DFT results

Crystal	Space group	Case	Theory	Remark	Calculated band gap [eV]	measured
LuCu<sub>2</sub>Al<sub>3</sub>	P6/mmm	-	hybrid DFT (HSE06)	-	0.00	-
CoNiP	P4/nmm	(100) in-plane biaxial strain of +3%	PBEsol+DMFT	-	0.00	-
KMg<sub>4</sub>PAs<sub>2</sub>	P4/mmm	1 GPa	GW (G0W0 from r2SCAN)	-	2.07	-
C<sub>14</sub>H<sub>18</sub>Au<sub>2</sub>Cl<sub>4</sub>N<sub>2</sub>	C2/m	(001) in-plane biaxial strain of +0.75%	DD-RSH-CAM	-	4.00	-
Ba<sub>2</sub>AcLaO<sub>4</sub>I<sub>2</sub>	Pm	Amm2 ordering, 76% unlike pairs	hybrid DFT (HSE06)	-	4.62	-
titanite-type CaSi<sub>2</sub>O<sub>5</sub>	C2/c	-	DD-PBE0	-	8.24	-
zinc tin antimonide	I-42d	+2.4% strain along [110], no Poisson relaxation	hybrid DFT (HSE06)	-	0.31	unstrained ZnSnSb2 (chalcopyrite, I-42d): band gap = 0.4 eV
MnCo2Ge	Fm-3m	-2% biaxial strain in the (111) plane	hybrid DFT (HSE06)	-	0.00	unstrained MnCo2Ge (L21 Heusler, Fm-3m): band gap = 0 eV (metallic, no gap)
Pb<sub>4</sub>ZnS<sub>5</sub>	I4	-	WC	-	1.07	-
KLaSn<sub>2</sub>O<sub>6</sub>	I-42m	(001) in-plane biaxial strain of +1%	optB88-vdW	-	1.38	-
C<sub>24</sub>H<sub>15</sub>F<sub>6</sub>O<sub>8</sub>AsS<sub>8</sub>	P-1	-	revM06	doubtful	1.22	-
B<sub>2</sub>PAs	I-42d	-	GFN1-xTB (tight binding)	-	1.61	-